Computed values

Y2CuLiC [P4/mmm] was studied in HSE06, where its V/N equals 19.3 Å3/atom.
TiV₂SiC₄ [P3m1, no. 156] (under uniaxial strain of +0.75% in the [0001] direction) was studied in WC, where its V/N equals 11.4 Å3/atom.
Within TM, Co₃YB₂ [P6/mmm, no. 191] (under an applied pressure of 10 GPa) is found to have a V/N of 10.2 Å3/atom. In experiments on Co3YB2 (P6/mmm) at ambient pressure, the volume is 11.18 Å³/atom (diffraction).
Within HSE06, InAl2PAs2 [Immm] is found to have a V/N of 18.9 Å3/atom.
InSb (indium(III) antimonide) [P2₁/m, no. 11] was studied in BEEF-vdW, where its V/N equals 29.8 Å3/atom. When InSb (F-43m) is measured, the volume is 33.98 Å³/atom (diffraction).
Ti₃Ta₂HfN₆ [P6̄m2, no. 187] was studied in r²SCAN+SOC, where its V/N equals 10.2 Å3/atom.
Within r2SCAN, V3Mo2 [Fmmm] is found to have a V/N of 14.1 Å3/atom.
Within LDA, ScInSb2Te6 [R3m] is found to have a V/N of 30.2 Å3/atom.
Within PET-OMAD-S (machine-learned potential), Bf-titanium monoboride is found to have a V/N of 10.4 Å3/atom. When TiB (Pnma) is measured, the volume is 10.67 Å³/atom (diffraction).
Within PBEsol, LaHTeS [Pm] is found to have a V/N of 25.1 Å3/atom.
Within HISS, TaPd [P4/nmm] is found to have a V/N of 16.2 Å3/atom.
Pt₄MoV [Pmmm, no. 47] was studied in MACE-MPA-0 (machine-learned potential), where its V/N equals 15.1 Å3/atom.
Within BEEF-vdW, Ga₂ScZr₆N₃ [C2/m, no. 12] is found to have a V/N of 16.9 Å3/atom.
Au₂TiHf [P4mm, no. 99] was studied in r²SCAN+D3(BJ)-ATM, where its V/N equals 17.9 Å3/atom.
Pb2TaO4 [I4/mmm] (at 2 GPa) was studied in PBEsol, where its V/N equals 14.8 Å3/atom.
CuLi₂ [P4/mmm, no. 123] was studied in r²SCAN+SOC, where its V/N equals 14.4 Å3/atom.